{"compound": "Si5H4", "space_group": "Imm2", "method": "HSE06", "calculated electronic band gap [eV]": 2.54}
{"compound": "trigonal RbSn2F3", "space_group": "P-3m1, No. 164", "method": "r²SCAN+rVV10", "calculated electronic band gap [eV]": 0.00}
{"compound": "tetragonal ScOI", "space_group": "P4/nmm, No. 129", "method": "HSE06 with spin-orbit coupling", "calculated electronic band gap [eV]": 3.03}
{"compound": "tetragonal Li3BeAsS", "space_group": "P4/nmm, No. 129", "method": "HSE06", "calculated electronic band gap [eV]": 1.88}
{"compound": "monoclinic Hg3Cl2", "space_group": "C2/m, No. 12", "method": "HSE06", "calculated electronic band gap [eV]": 1.39}
{"compound": "orthorhombic Li2MgHfO4", "space_group": "Imm2, No. 44", "method": "GW (G0W0@r²SCAN)", "calculated electronic band gap [eV]": 6.34}
{"compound": "GaAlO3", "space_group": "R-3", "method": "HSE06", "calculated electronic band gap [eV]": 6.05, "expt.": "GaAlO3 (alloy, R-3c): band gap 6.45 eV (film, XPS energy-loss onset)"}
{"compound": "ZnP5S3", "space_group": "P-1", "method": "HSE06", "calculated electronic band gap [eV]": 1.47}
{"compound": "hexagonal KHgSb", "space_group": "P63/mmc, No. 194", "method": "HSE06", "calculated electronic band gap [eV]": 0.00, "expt.": "band gap 0.2 eV (roughly, an indirect gap, at 10 K, by angle-resolved photoemission, on a single crystal)"}
{"compound": "cubic perovskite CsHgF3", "method": "HSE06", "calculated electronic band gap [eV]": 2.43}
{"compound": "RbAu", "space_group": "Cmcm", "method": "HSE06", "calculated electronic band gap [eV]": 0.27}
{"compound": "tetragonal TlF", "space_group": "P4/nmm, No. 129", "method": "HSE06", "calculated electronic band gap [eV]": 3.70}